WO2, sheet by PBE => theoretical smallest direct gap 1.983 eV
rhombohedral C2MnNiO6 (R-3, no. 148) by PBEsol (remark: without LO-TO splitting) => highest-frequency Γ mode without LO–TO splitting 1402 cm-1
beta-N4Si3 (P63/m, no. 176), under uniaxial strain of +4.5% in the [11-20] direction by PBE+D3(BJ) => theoretical smallest direct gap 4.469 eV; vs measured: unstrained N4Si3 (cubic spinel, Fd-3m): band gap = 4.8 eV (powder, soft X-ray absorption and emission spectroscopy)
orthorhombic CrMoO6 (Amm2, no. 38) by vdW-DF-cx => hole conductivity effective mass (directional harmonic mean) 1.493 m₀
monoclinic BiHf2LiO6 (C2/m, no. 12), biaxially strained by -1.6% in the (001) plane by PBE => cell parameter a 10.49 Å, b-axis length 5.618 Å, c-axis lattice parameter 5.528 Å, density 7.321 g cm⁻³, mean NN distance 2.025 Å, shortest Hf–X distance (X in the first shell) 1.890 Å
BaSrZr2O6 (Pmm2) by rigid-ion Morse (force field) (remark: doubtful) => B0 181 GPa
tetragonal Ga2GeSe2Te2 (I-4m2, no. 119) by r2SCAN => density 6.014 g cm⁻³, mean NN distance 2.612 Å, cell parameter a 5.760 Å, c-axis lattice parameter 10.41 Å, mean Ga-site bond distance (CN = 6) 2.790 Å
Sb2GaP3 (P-6m2) by PBEsol => cell parameter a 4.503 Å, c-axis lattice parameter 8.376 Å, density 4.585 g cm⁻³, mean NN distance 2.597 Å
HfSnS2Se2 (P3m1), -1.5% biaxial strain in the (0001) plane by PET-MAD-S 1.6+D3(BJ) (machine-learned potential) => average volume per atom 24 Å³ per atom
RbYCr2O6 (P4/mmm), spins ferromagnetic by LDA => magnetization M 0.4 μB per atom
orthorhombic Al3La5Ni2 (Cmcm, no. 63) by PBE => cell parameter a 14.27 Å, b-axis length 6.887 Å, c-axis lattice parameter 10.43 Å
Cs3CoBr5 (I4/mcm) by SevenNet-0 (machine-learned potential) => average volume per atom 42 Å³ per atom; vs measured: volume = 37.39 Å³/atom (diffraction)
hexagonal FeI3 (P63/mcm, no. 193) by LDA => magnetization M 0.3 μB per atom
orthorhombic MoO6W (Imma, no. 74), under 1.5 GPa pressure by HSE06@PBE => theoretical E_gap 1.8 eV
α-ClCs (Pm-3m, no. 221), biaxially strained by +0.75% in the (001) plane by GW (G0W0 from LDA) => theoretical E_gap 7.8 eV; vs measured: unstrained ClCs (ClCs type, Pm-3m): band gap = 8.3 eV (mostly low-temperature values)
TlI, sheet by r2SCAN => ionization potential (IP) 5.5 eV